rev-vdW-DF2 run on hexagonal Zr₅Al₄ in No. 193 finished: formation enthalpy = -0.43 eV atom⁻¹ [experiment: formation enthalpy -468 kJ/mol (Knudsen effusion)]
rev-vdW-DF2 run on Ta5B6 in Cmmm (remark: not checked against measurements) finished: formation enthalpy = -0.79 eV atom⁻¹
r²SCAN+rVV10//rev-vdW-DF2 in VASP run on B2 RuAl in No. 221 finished: formation enthalpy = -0.70 eV atom⁻¹ [experiment: formation enthalpy -120 kJ/mol]
optB88-vdW//rev-vdW-DF2 run on antifluorite Ir₂P (remark: not checked against measurements) finished: formation enthalpy (from solid Ir and black phosphorus) = -0.32 eV atom⁻¹
rev-vdW-DF2 run on monoclinic V₇Al₄₅ in No. 12 finished: formation enthalpy = -0.16 eV atom⁻¹
r²SCAN+rVV10//rev-vdW-DF2 run on anti-rutile Ti₂N (remark: not checked against measurements) finished: formation enthalpy = -1.52 eV atom⁻¹ [experiment: formation enthalpy -397.4 kJ/mol, or -1.373 eV/atom (handbook value quoted as experimental)]
optB88-vdW//rev-vdW-DF2 run on monoclinic TaF₅ in No. 12 (remark: not checked against measurements; has imaginary modes) finished: formation enthalpy = -3.38 eV atom⁻¹ [experiment: formation enthalpy -1902 kJ/mol, or -3.285 eV/atom (298 K)]
RPBE//rev-vdW-DF2 run on trigonal Pt₂Al₃ in No. 164 finished: formation enthalpy = -0.98 eV atom⁻¹ [experiment: formation enthalpy -475 kJ/mol, or -0.9846 eV/atom (quoted from the de Boer and Pretorius compilations)]